Computed values

Compound & Space group & Case & Method & Remark & Result & measured \\
\hline
CdY2La & Pmm2 & - & DFT-r2SCAN & - & DOS near EF (about ±0.2 eV) 1.250 states/eV per atom; Fermi-surface average of vF 2.244 10⁵ m/s; Voigt–Reuss–Hill shear modulus 19.05 GPa; Young's modulus (Voigt–Reuss–Hill average) 49.29 GPa; polarization-averaged intraband plasma energy 2.710 eV; ρ0λ averaged over transport directions 18.50 10⁻¹⁶ Ω m² & - \\
Mn2N & P63/mmc & - & DFT-r2SCAN & - & DOS near EF (about ±0.2 eV) 0.827 states/eV per atom & - \\
Ti6Ga2N & I4/mmm & - & DFT-HSE06 & - & DOS near EF (about ±0.2 eV) 0.622 states/eV per atom & - \\
SrCaPtAu & F-43m & - & DFT (LDA) & - & DOS near EF (about ±0.2 eV) 0.492 states/eV per atom; Fermi-surface average of vF 6.729 10⁵ m/s & - \\
Hf3STe5 & P3m1 & - & rVV10 & - & DOS near EF (about ±0.2 eV) 0.255 states/eV per atom; Voigt–Reuss–Hill shear modulus 19.16 GPa; Young's modulus (Voigt–Reuss–Hill average) 47.43 GPa; elastic tensor component C11 78.48 GPa; elastic tensor component C12 16.33 GPa; elastic tensor component C13 13.59 GPa & - \\
InGaTe2 & P4/mmm & at 6 GPa & DFT-HSE06 & - & DOS near EF (about ±0.2 eV) 0.354 states/eV per atom & - \\
RhRuHf2 & Fm-3m & - & DFT-PBEsol & - & DOS near EF (about ±0.2 eV) 0.741 states/eV per atom; Fermi-surface average of vF 4.103 10⁵ m/s; polarization-averaged intraband plasma energy 5.434 eV; ρ0λ averaged over transport directions 8.968 10⁻¹⁶ Ω m² & - \\
Mo & Im-3m & +1.6% biaxial strain in the (111) plane, other dimensions held & revTPSS & - & DOS near EF (about ±0.2 eV) 0.614 states/eV per atom; Fermi-surface average of vF 7.782 10⁵ m/s; polarization-averaged intraband plasma energy 8.311 eV; ab-plane unscreened plasma frequency 8.315 eV; bare c-axis plasma frequency ωp,c 8.302 eV; ρ0λ averaged over transport directions 6.328 10⁻¹⁶ Ω m² & Mo (Im-3m): product of resistivity and mean free path = 7.7 10⁻¹⁶ Ω m² (film, 295 K, by Fuchs' model, Fuchs-Sondheimer fit of resistivity against thickness); unstrained Mo (Im-3m): plasma energy = 7.5 eV, plasma energy = 7.46 eV (Drude fit by eye to infrared optical constants), plasma energy = 5.78 eV (from infrared Drude fit, optical) \\
Al4Pd2YBa & Amm2 & - & BEEF-vdW & - & DOS near EF (about ±0.2 eV) 0.576 states/eV per atom & - \\
VHf3C4 & Pm-3m & - & WC & - & DOS near EF (about ±0.2 eV) 0.335 states/eV per atom & - \\
InPdZr & P63/mmc & - & vdW-DF3-opt2 & - & DOS near EF (about ±0.2 eV) 0.519 states/eV per atom & - \\
Zr2Nb3Sc & P-62m & - & DFT (LDA) & - & DOS near EF (about ±0.2 eV) 1.272 states/eV per atom & - \\
Pd3VTi2Ge3 & Amm2 & - & HSE03 & not the ground state; doubtful & DOS near EF (about ±0.2 eV) 0.601 states/eV per atom & - \\
Cd3Ti4 & P6/mmm & on the lattice of Ti4In3 & r2SCAN+D3(BJ) & - & DOS near EF (about ±0.2 eV) 0.852 states/eV per atom; spin polarization around the Fermi energy -6.17 %; maximum local spin moment 0.863 Bohr magnetons & - \\
NbVS3Te & P3m1 & - & DFT (LDA) & - & DOS near EF (about ±0.2 eV) 0.786 states/eV per atom; spin polarization around the Fermi energy -0.35 %; maximum local spin moment 0.403 Bohr magnetons & - \\
CaZrBi2 & R-3m & +1.2% uniaxial strain along [1-100] & r2SCAN+SOC & - & DOS near EF (about ±0.2 eV) 0.262 states/eV per atom; Fermi-surface average of vF 5.164 10⁵ m/s & - \\
MoW3C4 & Pmm2 & - & DFT-HSE06 & - & DOS near EF (about ±0.2 eV) 0.113 states/eV per atom & - \\
Y3Rh2Ag & P4/mmm & - & DFT-r2SCAN & doubtful & DOS near EF (about ±0.2 eV) 0.707 states/eV per atom & - \\
GaIn3Sb4 & R3m & - & DFT-PBEsol & - & DOS near EF (about ±0.2 eV) 0.044 states/eV per atom; Voigt–Reuss–Hill shear modulus 21.98 GPa; Young's modulus (Voigt–Reuss–Hill average) 56.61 GPa; elastic tensor component C11 76.73 GPa; elastic tensor component C12 29.74 GPa; elastic tensor component C13 25.51 GPa & - \\
NbCo2Si2 & I4/mmm & - & SCAN & - & DOS near EF (about ±0.2 eV) 0.431 states/eV per atom & - \\
Ga2Zn & C2/m & - & DFT-HSE06 & - & DOS near EF (about ±0.2 eV) 0.307 states/eV per atom & - \\
SnGe3 & P-4m2 & +1.12% shear strain between [110] and [001] & DFT (LDA) & - & DOS near EF (about ±0.2 eV) 0.059 states/eV per atom; energy relative to the unstrained structure 0.453 meV atom⁻¹; σ_shear 0.508 GPa & - \\
BiRhLaO6 & P312 & - & DFT-PBEsol & - & DOS near EF (about ±0.2 eV) 0.524 states/eV per atom; spin polarization around the Fermi energy -56.20 %; Voigt–Reuss–Hill shear modulus 46.95 GPa; Young's modulus (Voigt–Reuss–Hill average) 125.7 GPa; elastic tensor component C11 219.9 GPa; elastic tensor component C12 122.3 GPa & - \\
Hf3S2Se2Te2 & P3m1 & -0.75% biaxial strain in the (0001) plane & HSE06+D3(BJ) & - & DOS near EF (about ±0.2 eV) 0.144 states/eV per atom; energy relative to the unstrained structure 1.160 meV atom⁻¹; ⟨σ∥⟩ (tension positive) -1.009 GPa & - \\